Simulation summary

[DFT (PBE)] Si7C [P-43m]: average volume per atom = 18 Å³/atom
[DFT (PBEsol)] FeCoNi [I4mm]: average volume per atom = 11 Å³/atom
[DFT (PBE)] Co10Ag3Pd [Pm]: average volume per atom = 13 Å³/atom
[rev-vdW-DF2] PtTe [R-3m]: average volume per atom = 23 Å³/atom [lab value: volume 22.65 Å³/atom (diffraction)]
[DFT (PBEsol)] SrZn2P2 [C2/m]: average volume per atom = 20 Å³/atom
[MACE-MPA-0 (machine-learned potential)] ordered Mg0.25Cd0.25Zn0.5O [P3m1]: average volume per atom = 13 Å³/atom
[DFT (PBEsol)] In4P3N [P-43m]: average volume per atom = 23 Å³/atom
[DFT (PBE)] WSiC2 [P6_3mc]: average volume per atom = 12 Å³/atom
[MACE-MPA-0 (machine-learned potential)] potassium trichlorocadmate [Pm-3m]: average volume per atom = 29 Å³/atom
[DFT (PBE)] ordered Mg0.5Zn0.5O [P3m1]: average volume per atom = 12 Å³/atom
[PET-OMat-S (machine-learned potential)] VGe2 [P6222]: average volume per atom = 15 Å³/atom
[SevenNet-l3i5+D3(BJ) (machine-learned potential)] RbAlHf2SO5 [Pmmm]: average volume per atom = 16 Å³/atom
[PBE+D3(BJ)] GeBi2I2 [R-3m]: average volume per atom = 34 Å³/atom
[DFT (PBEsol)] CoNi [R-3m]: average volume per atom = 10 Å³/atom
[DFT (PBE)] ordered InAs0.5Sb0.5 [Pmn2_1]: average volume per atom = 33 Å³/atom
[r2SCAN+rVV10] 1T-HfSe2 [P-3m1]: average volume per atom = 25 Å³/atom
[DFT (PBE)] PtNiSi2 [Pmn2_1]: average volume per atom = 14 Å³/atom
[DFT (PBEsol)] ordered Hf0.5Ti0.5O2 [Pmc2_1]: average volume per atom = 18 Å³/atom
[DFT (r2SCAN)] Mg2Ge3O8 [C2/m]: average volume per atom = 10 Å³/atom
[DFT (r2SCAN)] NaBi4O6I [P6/mmm]: average volume per atom = 26 Å³/atom
[DFT-LDA] ordered Ga0.5Al0.5Sb [R3m]: average volume per atom = 28 Å³/atom
[MACE-MPA-0 (machine-learned potential)] ordered W0.5Mo0.5O3 [P2_1]: average volume per atom = 15 Å³/atom
[DFT (PBEsol)] Cs2NaScI6 [Fm-3m]: average volume per atom = 42 Å³/atom
[PET-MAD-S 1.6+D3(BJ) (machine-learned potential)] ZrGeSi4N8 [Pm]: average volume per atom = 12 Å³/atom